## ordered Mg0.5Zn0.5O (P4/mmm), at a pressure of 10 GPa
PBEsol results
volume: 9 Å³ per atom

## NaLi3B2F10 (C2/m), +0.5% biaxial strain in the (001) plane
PBEsol results
volume: 11 Å³ per atom

## Mo5RuRhAl (Pmm2)
HSE06 results
volume: 15 Å³ per atom

## SrRu2S4O2 (C2), (001)-plane biaxial strain: +1%
MACE-MPA-0 (machine-learned potential) results
remark: doubtful: it relaxed to a cell whose proportions differ from the given one's by over 8%
volume: 19 Å³ per atom

## FeZn2Cu (P4/mmm)
r2SCAN results
volume: 13 Å³ per atom

## Pb2Cd2S3Te (Pm), uniaxial strain ∥ [010]: +3%
HISS results
volume: 30 Å³ per atom

## NbPt (Amm2)
LDA results
volume: 16 Å³ per atom

## AlPOTe3 (P1)
mBEEF results
volume: 31 Å³ per atom

## Y6P3TeS2 (C2/m)
HSE06 results
volume: 23 Å³ per atom

## HfNb5Pd2 (Immm)
PBEsol results
volume: 17 Å³ per atom

## PdRh2Pt (I-4m2)
SevenNet-l3i5 (machine-learned potential) results
volume: 15 Å³ per atom

## MgLu3O (Pm-3m)
SCAN+rVV10 results
volume: 20 Å³ per atom

## WSi2 (Fddd)
r2SCAN results
volume: 13 Å³ per atom
measured: WSi2 (I4/mmm): volume = 13.48 Å³/atom (diffraction)

## chalcopyrite silver indium sulfide
r2SCAN results
volume: 25 Å³ per atom
measured: volume = 24.16 Å³/atom (diffraction)

## TiGeO4 (F-43m)
r2SCAN+rVV10 results
volume: 22 Å³ per atom

## ZrTiAs2O (C2/m)
SevenNet-0 (machine-learned potential) results
volume: 18 Å³ per atom

## Co2AuCu (P4/mmm)
PET-OMat-S (machine-learned potential) results
volume: 13 Å³ per atom

## thortveitite-type indium germanate
r2SCAN+D3(BJ) results
volume: 13 Å³ per atom
measured: volume = 12.73 Å³/atom (300 K, diffraction)

## ottemannite (Sn2S3) (Pnma), +1.5% uniaxial strain along [010]
r2SCAN results
volume: 25 Å³ per atom
measured: unstrained Sn2S3 (Pnma): volume = 23.34 Å³/atom (diffraction)

## CuNiSn4 (R-3m)
SevenNet-l3i5 (machine-learned potential) results
volume: 22 Å³ per atom

## Hf2ZrS6 (Cm), uniaxial strain ∥ [100]: +1%
r2SCAN+D3(BJ)-ATM+SOC results
volume: 22 Å³ per atom

## tantalum monoxide (R-3m)
AM05 results
volume: 11 Å³ per atom
measured: TaO (Fm-3m): volume = 10.81 Å³/atom (diffraction)

## omega-phase titanium, uniaxial strain ∥ [1-100]: -2.4%
spline MEAM (force field) results
volume: 17 Å³ per atom
measured: unstrained Ti (P63/mmc): volume = 17.66 Å³/atom (diffraction)

## Li7O2I3 (I4/mmm)
PBEsol results
volume: 16 Å³ per atom